Calculated properties

trigonal intermetallic Mo₃Co₄Sn₂ [P3̄m1, trigonal], +2.25% shear strain between [1-100] and [0001]; HISS; magnetic moment: 0.9 μB/atom
tetragonal SrMnCdP (strontium manganese cadmium phosphide) [P4/nmm, tetragonal]; HSE06; density of states within about 0.2 eV of the Fermi level: 0.327 states/eV per atom; spin polarisation near the Fermi level: -42.62 %; largest spin moment on one atom: 4.351 μB
tetragonal K₂TlScCl₆ (potassium thallium scandium chloride) [P4/mmm, tetragonal]; rev-vdW-DF2; volume: 33 Å³/atom
cubic Cs₂SiH₆ [Fm3̄m, cubic]; PBEsol; hole mass (harmonic mean over directions): 1.742 m_e; shear modulus (Hill average): 9.56 GPa; Young's modulus (Hill average): 24.66 GPa; elastic constant C11: 31.28 GPa; elastic constant C12: 13.67 GPa
orthorhombic Ru₂Ni₃Al₃Si₂ (ruthenium nickel aluminum silicide) [Amm2, orthorhombic], +2% biaxial strain in the (001) plane; r2SCAN; longest distance from Al to its first shell of neighbours: 2.981 Å; strain normal to the (001) plane: -1.500 %
orthorhombic Al₂B₃As₃Sb₂ [Imm2, orthorhombic], +3% uniaxial strain along [010], other dimensions held; PET-OMat-S (machine-learned potential); energy relative to the unstrained cell: 7.810 meV/atom; uniaxial stress, positive in tension: 4.162 GPa
Hg2Zn2S3Te [R3m], +1% biaxial strain in the (11-20) plane; r2SCAN; energy relative to the unstrained cell: 1.210 meV/atom; mean in-plane stress, positive in tension: 0.890 GPa
orthorhombic Li₂MnAlO₄ (lithium manganese aluminum oxide) [Pmn2₁, orthorhombic]; PET-OMat-S (machine-learned potential); shear modulus (Hill average): 42.46 GPa; Young's modulus (Hill average): 108.4 GPa; Poisson's ratio (Hill average): 0.277; longitudinal speed of sound in a polycrystal: 6.683 km/s; transverse speed of sound in a polycrystal: 3.712 km/s; elastic Debye temperature: 557.5 K
triclinic C₂H₈ClNOGe [P1̄, triclinic]; rVV10; calculated smallest direct gap: 3.615 eV
rhombohedral W₄C₃ (tungsten carbide) [R3̄m, rhombohedral]; HSE06 (remark: without LO-TO splitting); highest zone-center phonon: 693 cm-1
hexagonal AgCN [P6mm, hexagonal]; PBEsol+D3(BJ) (remark: doubtful: it relaxed to a cell whose proportions differ from the given one's by over 8%); calculated band gap: 0.8 eV
hexagonal CdBrI [P6₃mc, hexagonal], at 4 GPa; PBEsol+D3(BJ); calculated band gap: 2.0 eV
tetragonal intermetallic FeRh₅Ni₂ [I4/mmm, tetragonal]; PBEsol; magnetic moment: 0.4 μB/atom
Ge2H7N3O2 [P-1]; DD-PBE0; calculated band gap: 6.3 eV
monoclinic Sb₂OS₂ [C2/m, monoclinic]; r2SCAN+D3(BJ); electron effective mass: 0.39 m_e
rhombohedral MnAl₂HfO₆ (manganese aluminum hafnium oxide) [R3, rhombohedral]; PBEsol (remark: not the ground state); volume: 10 Å³/atom
trigonal Hf₃TiC₂S₂ [P3̄m1, trigonal], +2.4% biaxial strain in the (0001) plane; OFR2 (remark: doubtful: the average over energy may be far from the value at the Fermi level itself, and can even change the other way); density of states within about 0.4 eV of the Fermi level: 0.252 states/eV per atom
cubic KMnCl₃ (potassium manganese chloride) [Pm3̄m, cubic]; HISS; magnetic moment: 0.0 μB/atom
triclinic InAu₃O₆ (indium gold oxide) [P1̄, triclinic]; r2SCAN (remark: doubtful: two programs disagree under PBEsol); mean distance to the nearest neighbour: 2.005 Å
Na2InAlS4 [I-4]; vdW-DF3-opt2; formation energy: -1.2 eV/atom
tetragonal intermetallic Hf₄MnFe₃ [P4/mmm, tetragonal], at 8 GPa; LDA; magnetic moment: 0.0 μB/atom
monoclinic PdPtBi₂O₈ (palladium platinum bismuth oxide) [P2/m, monoclinic]; vdW-DF2; density of states within about 0.4 eV of the Fermi level: 0.395 states/eV per atom
orthorhombic VRuIrSi₃ (vanadium ruthenium iridium silicide) [Pmm2, orthorhombic]; r2SCAN+rVV10; formation energy: -0.4 eV/atom
chalcopyrite MgSiAs₂; HSE06; calculated smallest direct gap: 1.842 eV [lab value: optical gap = 1.83 eV (at an unstated temperature)]
tetragonal intermetallic Fe₅Pt₄Ni [P4/mmm, tetragonal], +0.75% uniaxial strain along [001]; PET-OMat-S (machine-learned potential); volume: 13 Å³/atom
C4H24F12N12Zr2 [P-1]; r2SCAN+SOC (remark: doubtful: the cell may not be fully relaxed); hole mass (harmonic mean over directions): 5.041 m_e
Hf2Ir2Co2InPb [P-4m2]; PBEsol; formation energy: -0.3 eV/atom
wurtsalt ZnZrN₂; r2SCAN; bulk modulus: 193 GPa
cubic AuGeSb [F4̄3m, cubic], +3% uniaxial strain along [110]; r2SCAN-L; density of states within about 0.2 eV of the Fermi level: 0.287 states/eV per atom; mean Fermi velocity: 7.164 10⁵ m/s; energy relative to the unstrained cell: 1.894 meV/atom; uniaxial stress, positive in tension: 0.889 GPa
triclinic Cu₂CdGeTe₄ [P1, triclinic]; MACE-MPA-0 (machine-learned potential); bulk modulus: 38 GPa
Zr2CrAu [P4/mmm], on the lattice of Zr2MoAu; MACE-MPA-0 (machine-learned potential); shear modulus (Hill average): 25.28 GPa; Young's modulus (Hill average): 68.78 GPa; elastic constant C11: 120.6 GPa; elastic constant C12: 68.32 GPa; elastic constant C13: 70.37 GPa; elastic constant C33: 89.72 GPa
cubic Cs₂KRhF₆ (cesium potassium rhodium fluoride) [Fm3̄m, cubic]; r2SCAN; volume: 19 Å³/atom